Compound	Space group	System	Theory	Remark	Result	expt.
YSeF	P4/nmm	chlorine-for-fluorine substitution, on 1 of 16 sublattice sites	HSE	doubtful: it includes the strain energy of another functional's geometry	energy of substitution 3.32 eV	-
CaGa₄	C2/m	(010)-oriented surface, 12.1 Å thick	SCAN+rVV10	doubtful: it includes the strain energy of another functional's geometry	surface formation energy 1.11 J m-2	-
UCoSn	P-62m	(10-10)-oriented surface, 12.0 Å thick	GGA-PBEsol	-	surface formation energy 1.57 J m-2	-
Ca₂PdAl₃	R-3m	neutral vacant calcium site, periodic cell with 24 atoms	r²SCAN	-	mean radial displacement of the defect's first coordination shell (positive outward) -0.003 angstrom; maximum host-atom displacement 0.230 angstrom	-
MgZnSe₂	Pmn2₁	-	HSEsol	-	computed band-gap energy 2.76 eV	-
HfSnS₄	C2/m	bismuth-for-tin substitution, on 1 of 6 sublattice sites	r2SCAN+D3(BJ)	-	energy of substitution 1.18 eV	-
Sc3Pt2Au	P4/mmm	Cu substituting for Pt, 1 in 8	HISS	-	near-Fermi-level density of states (DOS, window half-width ≈ 0.4 eV) 0.415 states/eV per atom	-
Rb2ReCl6	Fm-3m	neutral Cl vacancy, 36-atom cell	r²SCAN	not the ground state	net magnetic moment of the simulation cell (spin only) 13 μB; largest on-site spin moment 2.596 μB	-
Pd₅Cu₃	Cmmm	silver-for-copper substitution (next to 2 Cu and 10 Pd), on 1 of 12 sublattice sites	HSE	-	energy of substitution 0.31 eV	-
thenardite-type Cd₂SiO₄	-	(001)-oriented surface, 14.8 Å thick	HSE	-	average distance from each atom to its closest neighbor 1.802 angstrom; geometric slab thickness excluding atomic radii 13.44 angstrom; minimum distance between any two atoms 1.635 angstrom	-
CoNiAs	P-62m	-	PBEsol+DMFT	-	maximum dynamically screened moment of a d shell in the paramagnetic state 0.277 μB; largest instantaneous d-shell magnetic moment 1.432 μB	-
Tl₂ZnF₄	I4/mmm	(100)-oriented surface, 4.1 Å thick	r²SCAN	-	surface formation energy 0.28 J m-2	-
YCr₂O₆	P-31m	nickel-for-chromium substitution, on 1 of 6 sublattice sites	HSE	-	near-Fermi-level density of states (DOS, window half-width ≈ 0.4 eV) 0.111 states/eV per atom; spin polarization near EF 100 %; net magnetic moment of the simulation cell (spin only) 7 μB; largest on-site spin moment 1.595 μB	-
Nb₈Au	I4/mmm	(110)-oriented surface, 20.5 Å thick	GGA-PBEsol	-	WF 4.65 eV	-
Y2Au2SiGe	Cm	-	r²SCAN	-	density 8.965 g cm⁻³; average distance from each atom to its closest neighbor 2.678 angstrom; lattice parameter a 17.01 angstrom; b 4.339 angstrom; cell length c 7.530 angstrom; lattice parameter β (conventional cell) 116.3 deg	-
In₅Al₂As₄Sb₃	Cm	neutral vacant aluminum site (next to 3 As and 1 Sb), 28-atom cell, chemical potentials of the pure elements	vdW-DF2	doubtful: it includes the strain energy of another functional's geometry	E_form 2.08 eV	-
Si₄Ge₃Sn	C2	carbon-for-tin substitution, on 1 of 6 sublattice sites	HSE	-	computed maximum bandgap in the neighbourhood of the Fermi energy 0.791 eV; computed HOMO-LUMO gap 0.791 eV	-
CsSnFBr₂	P2₁/m	(010)-oriented surface, 13.1 Å thick	HSE	doubtful: the cells may differ in a second way, such as a distortion that only some of them made, so their differences needn't come from the stated change	valence band maximum below the vacuum level 5.96 eV	-
Cu₂HgSnSe₂S₂	Fmm2	-	HSE	-	computed band-gap energy 0.65 eV	-
tetragonal scheelite BiVO4	I41/a	Y substituting for V, 25% Y	HSE	doubtful: two programs disagree under PBEsol	computed maximum bandgap in the neighbourhood of the Fermi energy 2.384 eV	-
MgAu₆Zn₅	C2/m	-	optB88-vdW	-	near-Fermi-level density of states (DOS, window half-width ≈ 0.4 eV) 0.241 states/eV per atom	-
La2NiO4	Cmce	Ba substituting for La, 25% Ba	r²SCAN	-	lattice parameter a 5.413 angstrom; b 12.85 angstrom; cell length c 5.488 angstrom; average distance from the impurity site to the 9 nearest atoms 2.740 angstrom; volume change per atom -0.058 %	-
β-BiTaO₄	-	lithium-for-bismuth substitution (site 2 of 2), on 1 of 4 sublattice sites	DD-RSH-CAM	doubtful	computed maximum bandgap in the neighbourhood of the Fermi energy 2.465 eV	undoped BiTaO4 (P-1): band gap 3.06 eV (powder, UV-vis diffuse reflectance)
ReOF2	C2/m	sheet, 2 layers	v2-sregTM	-	near-Fermi-level density of states (DOS, window half-width ≈ 0.2 eV) 0.193 states/eV per atom	-